Simulation summary

Within DFT-PBEsol, ScVSi2 (space group Pmc21) (+3% uniaxial strain along [001]) is found to have a lattice constant a of 3.607 angstrom, a b lattice parameter of 5.000 angstrom, a c of 6.747 angstrom, a volumetric mass density of 4.151 g cm⁻³, a mean NN distance of 2.479 angstrom and a shortest V nearest-neighbour distance of 2.598 angstrom.
Within DFT-PBE, ordered Ta$_{0.5}$Nb$_{0.5}$C (space group Pmma, #51) is found to have a density of states N(E) averaged over approximately E$_F$ ± 0.2 eV of 0.378 states/eV per atom.
Within rev-vdW-DF2, MnSe (space group P4/nmm, #129) is found to have a mean atomic volume of 18.4 Å3/atom. In the lab, MnSe (P63mc) shows a volume of 24.70 Å³/atom (diffraction).
Ba$_2$BiO$_6$Ta (space group R$\bar{3}$, #148) (+2% equibiaxial strain in (0001), other strain components zero) was studied in DFT-PBEsol, where its E$_{strain}$ equals 12.20 meV/atom and its mean in-plane stress σ$_∥$ (positive = tensile) equals 5.857 GPa.
Ca$_2$F$_6$Sr (space group P$\bar{3}$m1, #164) (-3.6% equibiaxial strain in (0001), other strain components zero) was studied in PET-MAD-S 1.6 (machine-learned potential), where its E$_{strain}$ equals 23.11 meV/atom and its mean in-plane stress σ$_∥$ (positive = tensile) equals -7.739 GPa.
Within DFT-PBE, CuNaO (space group P4/mmm, #123) is found to have a calculated band gap E$_g$ of 0.42 eV.
O$_3$SrTi (space group Amm2, #38) was studied in DFT-PBE, where its mean atomic volume equals 12.3 Å3/atom. In the lab, O3SrTi (Pm-3m) shows a volume of 11.91 Å³/atom (diffraction).
W2Mo2Se5Te3 (space group P3m1) was studied in PET-OMat-S+D3(BJ) (machine-learned potential), where its elastic stiffness constant C$_{44}$ equals 18.73 GPa and its VRH Poisson's ratio equals 0.243.
AlGaO$_6$Sc$_2$ (space group R3, #146) was studied in DFT-PBEsol, where its mean atomic volume equals 10.2 Å3/atom.
Within DFT-PBE, CN$_2$Zr$_3$ (space group C2/m, #12) (C2/m chemical order, 50% hetero-pairs) is found to have a volumetric mass density of 6.971 g cm⁻³, a mean NN distance of 2.303 angstrom, a lattice constant a of 17.02 angstrom, a b lattice parameter of 3.279 angstrom, a c of 5.678 angstrom and a cell angle beta (conventional cell) of 109.4 °.
ordered SnS$_{0.5}$Se$_{0.5}$ (space group P4/mmm, #123) (under uniaxial strain of +1.6% in the [100] direction, other dimensions fixed) was studied in DFT-r2SCAN (remark: without LO-TO splitting), where its highest phonon wavenumber at q = 0 (without LO–TO splitting) equals 95 cm⁻¹.
Within HSE06@PBE, B$_3$Cd$_4$O$_{10}$Sb (space group Cm, #8) is found to have a calculated band gap E$_g$ of 2.79 eV.
Within DFT-PBE, GePdPt$_3$Si$_3$ (space group Pm, #6) (uniaxial strain ε = -1% along [100]) is found to have a density of states N(E) averaged over approximately E$_F$ ± 0.2 eV of 0.234 states/eV per atom.
β-MoSi$_2$ (space group P6$_2$22, #180) was studied in DFT-PBE, where its mean atomic volume equals 13.5 Å3/atom. Measurements on MoSi2 (I4/mmm) find a volume of 13.42 Å³/atom (diffraction).
AlAsGaSb (space group Pmm2, #25) was studied in PET-MAD-S 1.6 (machine-learned potential), where its bulk modulus B$_0$ equals 58 GPa.
LiMn$_2$NaS$_4$ (space group Pmm2, #25) (biaxially strained by +0.5% in the (001) plane) was studied in SevenNet-l3i5 (machine-learned potential) (remark: not the ground state), where its mean atomic volume equals 17.9 Å3/atom.
Ga$_2$In$_2$SSe$_3$ (space group P3m1, #156) (+2% equibiaxial strain in (0001), other strain components zero) was studied in r2SCAN+D3(BJ), where its calculated band gap E$_g$ equals 0.78 eV.
6H-SiC (space group P63mc) (+2% biaxial strain in the (10-10) plane) was studied in GFN1-xTB (tight binding), where its electron band mass equals 0.60 mₑ. Measurements on unstrained SiC (6H, P63mc) find an electron mass of 0.61 m_e.
Within GW (G0W0@PBEsol), ordered AlP$_{0.5}$As$_{0.5}$ (space group R3m, #160) is found to have a calculated band gap E$_g$ of 2.00 eV.
Within DFT-r2SCAN, Ge2SSe3 (space group C2) (+1.6% uniaxial strain along [001]) is found to have a softest optical mode frequency at q = 0 (negative if unstable) of 58.50 cm⁻¹, an ε$_∞$ (isotropic average) of 6.129 and a n$_{avg}$ (long-wavelength limit, mean over directions) of 2.476.
Within DFT-PBE, RuSe$_2$ (space group Pnnm, #58) (keeping the FeSe$_2$ lattice) is found to have a calculated lowest direct bandgap of 1.189 eV.
Within DFT-PBEsol, Ag$_9$InSn$_2$ (space group P2, #3) (remark: doubtful) is found to have a mean NN distance of 2.881 angstrom.
Within PET-OMat-S (machine-learned potential), InGa2Al2Sb5 (space group R3m) is found to have a bulk modulus B$_0$ of 43 GPa.
Within PET-OMat-S (machine-learned potential), B$_2$CoFe$_3$ (space group Fmm2, #42) is found to have a softest optical mode frequency at q = 0 (negative if unstable) of 136.1 cm⁻¹.
Al$_2$GaInO$_6$ (space group Cm, #8) (biaxially strained by +1% in the (001) plane) was studied in MACE-MPA-0 (machine-learned potential), where its E$_{strain}$ equals 1.551 meV/atom and its mean in-plane stress σ$_∥$ (positive = tensile) equals 2.290 GPa.
Na3Ag2F5 (space group Immm) (-2% uniaxial strain along [001]) was studied in DFT-PBE, where its longest Na bond length in the first coordination shell equals 2.451 angstrom and its mean lateral strain ε$_{lat}$ equals 0.766 %.
Within DFT-PBEsol, Ba$_2$O$_9$SrTi$_3$ (space group Cmmm, #65) (20 GPa) is found to have a calculated band gap E$_g$ of 1.89 eV.
cubic NSc (5 GPa) was studied in DFT (LDA), where its mean atomic volume equals 10.6 Å3/atom. Measurements on NSc (Fm-3m) at ambient pressure find a volume of 10.94 Å³/atom (diffraction).
Within WC+SOC, Ni (space group Im-3m) is found to have a calculated band gap E$_g$ of 0.00 eV. In the lab, Ni (Fm-3m) shows a band gap of 0 eV (a metal, no gap).
S$_5$Se$_3$Sn$_3$Ti (space group P3m1, #156) (uniaxial strain ε = -1.2% along [1$\bar{1}$00]) was studied in PET-OMAD-S+D3(BJ) (machine-learned potential), where its mean atomic volume equals 21.1 Å3/atom.
ordered GaP$_{0.2}$Sb$_{0.8}$ (space group P4/mmm, #123) (1.5 GPa) was studied in DFT (LDA) (remark: doubtful), where its density of states N(E) averaged over approximately E$_F$ ± 0.2 eV equals 0.447 states/eV per atom.
wurtzite GaSb was studied in RPBE, where its mean atomic volume equals 31.0 Å3/atom.